First-principles data

Measurements on Nb3Au (Pm-3n) find a volume of 17.56 Å³/atom (diffraction). Nb3Au in Cmmm, #65 was studied in r²SCAN, where its mean atomic volume equals 17.7 Å³/atom.

Cs4PbS3 in P21, #4 was studied in r²SCAN+rVV10, where its mean atomic volume equals 40.0 Å³/atom.

Within r²SCAN+rVV10, RbMnUS3 in Cmcm is found to have a mean atomic volume of 25.8 Å³/atom.

Within r²SCAN, ScMo3 in Immm, #71 is found to have a mean atomic volume of 16.6 Å³/atom.

Within r²SCAN, Mn3Au5 in C2/m is found to have a mean atomic volume of 16.8 Å³/atom.

Within r²SCAN, La2Rh4ZnSb3 in P-4m2, #115 is found to have a mean atomic volume of 20.9 Å³/atom.

Ti3TaIr2 in P4/mmm, #123 was studied in r²SCAN, where its mean atomic volume equals 15.6 Å³/atom.

Experimentally, K4BaU3O12 (Im-3m) has a volume of 16.59 Å³/atom (diffraction). Within r²SCAN, K4BaU3O12 in Im-3m, #229 is found to have a mean atomic volume of 17.2 Å³/atom.

Within r²SCAN, V4Mo3Cr2 in C2/m is found to have a mean atomic volume of 13.6 Å³/atom.

Cr2AgAu9 in P4/mmm was studied in r²SCAN, where its mean atomic volume equals 17.2 Å³/atom.

Within r²SCAN, Ti4SiC2As in P-6m2, #187 is found to have a mean atomic volume of 13.1 Å³/atom.

Within r²SCAN+rVV10, Ba6PdP2N in P21/c, #14 is found to have a mean atomic volume of 33.4 Å³/atom.

Mg2In3Ga2 in P-1 was studied in r²SCAN, where its mean atomic volume equals 22.5 Å³/atom.

Experimentally, C2H5NaO6P2Zn (P21/c) has a volume of 10.84 Å³/atom (293 K, diffraction). Within r²SCAN+rVV10, C2H5NaO6P2Zn in P21/c, #14 is found to have a mean atomic volume of 10.5 Å³/atom.

When BBr3 (P63/m) is measured, the volume is 30.65 Å³/atom (diffraction). BBr3 in P63/m, #176 was studied in r²SCAN+rVV10, where its mean atomic volume equals 29.7 Å³/atom.

NaPuSn2Cl8 in P-1, #2 was studied in r²SCAN+U, where its mean atomic volume equals 30.0 Å³/atom.